Simulation summary

Compound, Symmetry, System, Functional, Remark, Cell volume per atom [Å³ per atom], observed
Ga5B2P4Sb3, R3m, -, MACE-MPA-0 (machine-learned potential), -, 21.3, -
Hf₂CN, C2/m, -, PET-OMAD-S (machine-learned potential), -, 11.8, -
MoS₂, P6̄m2, biaxially strained by -1.5% in the (0001) plane, rev-vdW-DF2, -, 18.0, unstrained MoS2 (R3m): volume 17.68 Å³/atom (diffraction)
TeO2, C2/c, -, r2SCAN+D3(BJ), -, 15.3, TeO2 (P41212): volume 14.70 Å³/atom (diffraction)
V₁₀Ru, C2/m, -, r2SCAN, -, 13.2, -
ZrTeS2, Pm, +1% biaxial strain in the (001) plane, rev-vdW-DF2, -, 23.9, -
Fe4CoPd3B4, Amm2, -, PET-OMat-S (machine-learned potential), -, 10.3, -
SnSb, Pmna, -, PBEsol, -, 27.6, SnSb (Fm-3m): volume 28.79 Å³/atom (diffraction)
InB₃N₄, Amm2, biaxially strained by +1.5% in the (010) plane, GFN1-xTB (tight binding), doubtful: it relaxed to a cell whose proportions differ from the given one's by over 8%, 12.1, -
Mg₂Cd₃ZnS₆, P2/m, -, PBEsol, -, 18.6, -
Ni₆Al, R3̄, -, r2SCAN, -, 10.9, -
C₁₄H₈S₂, P2₁/c, -, r2SCAN+D3(BJ), doubtful: the cell isn't fully relaxed, 10.8, -
Cu₆Hf₂TaAs₆, P3̄1m, biaxially strained by -3% in the (112̄0) plane, PET-OMAD-S (machine-learned potential), -, 15.9, -
CaGeTe₂, P4/mmm, -, r2SCAN, -, 30.0, -
SnGeSeTe, R-3m, R-3m order with 12% unlike pairs, PET-MAD-S 1.6 (machine-learned potential), -, 27.1, -
Ta₃TiMo₂Pt₂, I4mm, -, MACE-MPA-0 (machine-learned potential), -, 16.6, -
SrPdZnAsSb, P4/nmm, -, MACE-MPA-0 (machine-learned potential), -, 22.8, -
PdS6Br2, P-1, -, LDA, -, 21.1, -
Na₂HgSiSSe₃, Cm, -, HSE06, -, 25.5, -
CuAgN₂C₂O₂, P1̄, "ordered, space group P1̄, 100% unlike pairs", r2SCAN+D3(BJ), -, 13.6, -
Co₄PtPd₂Ni₃, P4mm, -, MACE-MPA-0 (machine-learned potential), -, 12.5, -
Nb₁₁V, Cmmm, -, HSE06, -, 17.5, -
BaMgCu, P4/nmm, biaxially strained by +2% in the (001) plane, PET-OMAD-S (machine-learned potential), -, 27.4, -
AlW₃, Immm, -, LDA, -, 15.1, -